Calculated properties

## MoIr2Pt6 (space group P-31m)
r2SCAN results
cell volume per atom: 15 Å^3/atom

## Be13C5N2 (space group P4/mmm)
r2SCAN results
cell volume per atom: 7 Å^3/atom

## Zr3V2Si3C (space group P6_3/mcm)
PBEsol results
cell volume per atom: 15 Å^3/atom

## AlTaO4 (space group P2/c)
HSE06 results
cell volume per atom: 10 Å^3/atom
experiment: AlTaO4 (C2/m): volume = 11.73 Å³/atom (diffraction)

## MgB2C2 (space group Pbcm)
r2SCAN results
cell volume per atom: 9 Å^3/atom

## In8Ge7O24(CO4) (space group Cm), no spin
r2SCAN results
cell volume per atom: 13 Å^3/atom

## Ba2Ga2O5 (space group Imma)
r²SCAN+U results
cell volume per atom: 14 Å^3/atom

## BaFeSi4O10 (space group P4/ncc)
r²SCAN+U results
cell volume per atom: 14 Å^3/atom
experiment: volume = 14.19 Å³/atom (diffraction)

## Hf2Hg4Zn (space group P4/mmm)
r2SCAN results
cell volume per atom: 21 Å^3/atom

## Li2SnTe3 (space group C2/m)
r²SCAN+rVV10 results
cell volume per atom: 27 Å^3/atom

## CsC6 (space group P6_3/mmc)
r2SCAN results
cell volume per atom: 14 Å^3/atom

## CuSiAsS (space group Pmn21)
HSE06 results
cell volume per atom: 19 Å^3/atom

## V3Tc2 (space group I4/mmm)
r2SCAN results
cell volume per atom: 13 Å^3/atom

## TiRe2B4 (space group Immm)
r2SCAN results
cell volume per atom: 9 Å^3/atom

## Zr2Ni7 (space group C2/m)
r2SCAN results
cell volume per atom: 13 Å^3/atom
experiment: volume = 12.76 Å³/atom (diffraction)

## Mn5CuSb3 (space group P4/nmm)
r2SCAN results
cell volume per atom: 19 Å^3/atom

## LiB22N22 (space group C2/m)
r²SCAN+D4 results
cell volume per atom: 9 Å^3/atom

## BaLaCuTiO6 (space group P4/mmm)
r²SCAN+U results
cell volume per atom: 12 Å^3/atom

## PdSnIrSbS2 (space group Pca2_1)
r²SCAN+rVV10 results
cell volume per atom: 19 Å^3/atom

## CaScGe (space group P4/nmm)
r2SCAN results
cell volume per atom: 25 Å^3/atom

## Ti4MoB2HTe (space group P4/mbm)
r2SCAN results
cell volume per atom: 13 Å^3/atom

## BaNbF7 (space group Pa-3)
PBEsol results
cell volume per atom: 13 Å^3/atom

## CuMg14AlO16 (space group Pmmm)
r2SCAN results
cell volume per atom: 9 Å^3/atom

## Ti2HgCdB3 (space group P-3m1)
r²SCAN+rVV10 results
cell volume per atom: 13 Å^3/atom

## Ta31Sb4Se5 (space group P4)
r2SCAN results
cell volume per atom: 19 Å^3/atom

## Ru2VIn (space group Fm-3m)
r²SCAN+rVV10 results
cell volume per atom: 15 Å^3/atom

## Ba3Rh2O9 (space group P6_3/mmc)
r2SCAN results
cell volume per atom: 15 Å^3/atom

## WReBe3Si (space group P63mc)
r2SCAN results
cell volume per atom: 11 Å^3/atom

## Sr3La3Zn2RuO12 (space group Cm)
r2SCAN results
cell volume per atom: 14 Å^3/atom

## β-Ga2O3 (space group C2/m)
r2SCAN results
cell volume per atom: 11 Å^3/atom
experiment: volume = 10.44 Å³/atom (273 K, diffraction)

## Cs2W2O7 (space group Cmce)
r²SCAN+U+rVV10 results
cell volume per atom: 20 Å^3/atom

## Ga24NbB7N32 (space group P1)
HSE06 results
cell volume per atom: 10 Å^3/atom